Crystal; Symmetry; Case; Theory; Remark; Result; experiment
Cd4MnTeSe4; #82; -; r2SCAN+rVV10; -; atomic volume 28.8 Å³/atom; -
CuCdO2; #88; -; r2SCAN+U; the magnetic order is undecided; "max. atomic moment 0.67 Bohr magnetons; saturation magnetic polarisation Js 0.00 T; energy advantage of parallel spin alignment over the best alternative arrangement -0.4 meV per magnetic atom"; -
Mn5AgAs2; I4/mmm; -; r2SCAN+rVV10; -; atomic volume 15.5 Å³/atom; -
(331)-oriented TiTaCo6 surface; #225; non-spin-polarized; DFT (PBEsol); -; surface energy γ 3.31 J/m²; -
trititanium pentaoxide; #36; -; r2SCAN+U; -; atomic volume 11.8 Å³/atom; Ti3O5 (Cmcm): volume = 10.77 Å³/atom (diffraction)
Mg3Ru2; P4132; -; DFT (r2SCAN); -; "mass density 5.54 g cm⁻³; cohesive energy per atom 3.68 eV/atom; Fermi-level density of states 0.365 per eV per atom"; -
(013)-oriented YCoSi2 surface; #71; non-spin-polarized; DFT (r2SCAN); -; work function φ 3.58 eV; -
TlAgF4; #166; -; derived from G0W0@HSE06; -; G₀W₀ quasiparticle gap opening relative to HSE06 1.75 eV; -
Hf2SnO2; #139; -; DFT (r2SCAN); -; atomic volume 15.5 Å³/atom; -
(001)-oriented CuZnGaSe2S surface; #21; -; DFT (r2SCAN); -; surface energy γ 0.48 J/m²; -
Mg2Fe2Re2O9; #165; -; DFT (r2SCAN); -; "modulus of rigidity (G) 79 GPa; tensile modulus 209 GPa"; -
ScInSb2; Pc; -; r2SCAN+rVV10; -; "mass density 5.75 g cm⁻³; E_hull (compound itself excluded from the hull) 68 meV atom⁻¹; cohesive energy per atom 3.71 eV/atom; Fermi-level density of states 0.17 per eV per atom"; -